DFT results

compound, symmetry, system, method, remark, result, measured
Ti₃Mo₃C₂N₄, P-3m1, [11-20]–[1-100] shear strain: +1.2%, PBEsol, -, density of states within about 0.4 eV of the Fermi level 0.457 states/eV per atom; energy relative to the unstrained cell 0.762 meV/atom; shear stress 1.987 GPa, -
Al₄ZrC₄, P-3m1, uniaxial strain ∥ [1-100]: -2%, PBE, -, "density of states within about 0.4 eV of the Fermi level 0.118 states/eV per atom; energy relative to the unstrained cell 4.490 meV/atom; uniaxial stress, positive in tension -6.085 GPa", -
W3SnSe5Te3, Pm, -1.5% uniaxial strain along [010], vdW-DF2, -, density of states within about 0.4 eV of the Fermi level 0.282 states/eV per atom, -
SiNb₂N₃, P-3m1, under biaxial strain of -2.4% in the (0001) plane, LAK, -, density of states within about 0.4 eV of the Fermi level 0.286 states/eV per atom, -
Ti₂Ni, Fd-3m, 6 GPa, PBEsol, "doubtful: the average over energy may be far from the value at the Fermi level itself, and can even change the other way", density of states within about 0.4 eV of the Fermi level 1.429 states/eV per atom, -
ScB5N6, P-6m2, on the lattice of AlB5N6, LDA, -, density of states within about 0.4 eV of the Fermi level 0.084 states/eV per atom, -
CrPtO₂, C2/m, -, PBE, "doubtful: the average over energy may be far from the value at the Fermi level itself, and can even change the other way", density of states within about 0.4 eV of the Fermi level 0.169 states/eV per atom, -
Ge₅Sn₇, Pmm2, -, rVV10, -, density of states within about 0.4 eV of the Fermi level 0.117 states/eV per atom, -
NbIrGe, Pnma, "(001) plane strained biaxially by +1.5%, remaining dimensions unchanged", PBE, -, "density of states within about 0.4 eV of the Fermi level 0.514 states/eV per atom; energy relative to the unstrained cell 9.972 meV/atom; mean in-plane stress, positive in tension 6.713 GPa", -
HfNbTi₂O₈, Pmmm, 4 GPa, r²SCAN, -, density of states within about 0.4 eV of the Fermi level 0.372 states/eV per atom, -
niobium diselenide (NbSe₂), -, nanosheet, LDA, -, density of states within about 0.4 eV of the Fermi level 0.526 states/eV per atom, -
In₆P₂As₃Sb, P3m1, -, rev-vdW-DF2, -, density of states within about 0.4 eV of the Fermi level 0.460 states/eV per atom, -
WMoN2, C2/m, -, vdW-DF-cx, -, density of states within about 0.4 eV of the Fermi level 0.442 states/eV per atom, -
MoFeCo₂P₂, P-62m, -, PBE, -, density of states within about 0.4 eV of the Fermi level 0.753 states/eV per atom; spin polarisation near the Fermi level -20.07 %; largest spin moment on one atom 1.818 μB, -
manganese(II) telluride (MnTe), Cmcm, -, LDA, -, density of states within about 0.4 eV of the Fermi level 0.496 states/eV per atom; largest spin moment on one atom 4.158 μB, "MnTe (hexagonal NiAs type, P63/mmc): ordered moment = 4.8 μB (for Mn, neutron diffraction)"
MnCo₂NiAl₄, Cmmm, "Cmmm ordered phase, 43% dissimilar pairs", PBEsol, -, density of states within about 0.4 eV of the Fermi level 0.539 states/eV per atom; spin polarisation near the Fermi level -24.83 %; largest spin moment on one atom 1.295 μB; energy relative to the Pmmm order 5.729 meV/atom, -